[r2SCAN] ilmenite-type NiTiO3: largest atomic spin magnetic moment = 1.643 Bohr magnetons [experimental value: ordered moment = 2.3 μB (for Ni, neutron diffraction)]
[r2SCAN] SrV3O8 (C2/m, No. 12), (100) facet, 8.6 Å film: largest atomic spin magnetic moment = 0.599 Bohr magnetons
[OFR2] LiO2 (P2_1/c, No. 14), F on the O site (4-fold site), 1 in 32: largest atomic spin magnetic moment = 0.466 Bohr magnetons
[r2SCAN+D3(BJ)-ATM] KH3Cu2P2O8F2 (C2/m, No. 12): largest atomic spin magnetic moment = 0.743 Bohr magnetons
[PBEsol] tetragonal KMnF3 (I4/mcm, No. 140) (remark: not the ground state): largest atomic spin magnetic moment = 4.563 Bohr magnetons, MAE (positive for easy axis) = 0.000 meV per atom, volumetric magnetocrystalline anisotropy Kmc (positive for easy axis, negative for easy plane) = -0.005 MJ/m³, mL (most magnetic element) = 0.000 Bohr magnetons [experimental value: KMnF3 (Pnma): ordered moment = 4.8 μB (for Mn, give or take 0.2, at 10 K, by neutron diffraction, on a powder)]
[HSE06] ordered Cs0.5Rb0.5NpCuS3 (Amm2, No. 38): largest atomic spin magnetic moment = 2.913 Bohr magnetons
[PBEsol] K3ReH6 (Fm-3m, No. 225), (110) facet, 9.0 Å film: largest atomic spin magnetic moment = 1.188 Bohr magnetons
[mBEEF] NbVO5 (Pnma, No. 62), Ge on the O site (site 3 of 4), 1 in 20 (remark: doubtful: differences from other cells or methods may come from unequal k-meshes, smearings or other settings): largest atomic spin magnetic moment = 1.806 Bohr magnetons
[PBEsol] CoAs2O6 (P-31m, No. 162), (10-11) facet, 9.1 Å film (remark: not the ground state): largest atomic spin magnetic moment = 2.566 Bohr magnetons
[HSE06] Sr3Cr2O8 (C2, No. 5): largest atomic spin magnetic moment = 0.831 Bohr magnetons
[optB86b-vdW] Na2MnSiSe4 (P-4, No. 81): largest atomic spin magnetic moment = 4.170 Bohr magnetons
[r2SCAN+rVV10] NbOBrI2 (C2/m), neutral Br vacancy, 30-atom cell (remark: doubtful: differences from other cells or methods may come from unequal k-meshes, smearings or other settings): largest atomic spin magnetic moment = 0.382 Bohr magnetons
[HSE03] GdNbO4 (P2/c): largest atomic spin magnetic moment = 6.939 Bohr magnetons
[WC] LaCrS3 (Pnma, No. 62): largest atomic spin magnetic moment = 2.878 Bohr magnetons
[HSE06] VAlO3 (P21/m), (110) surface, 10.4 Å film (remark: not the ground state): largest atomic spin magnetic moment = 1.664 Bohr magnetons
[PBEsol] NpAl3 (Pm-3m): largest atomic spin magnetic moment = 3.504 Bohr magnetons [experimental value: ordered moment = 1.2 μB (AuCu3 type, for Np, neutron diffraction or Mössbauer)]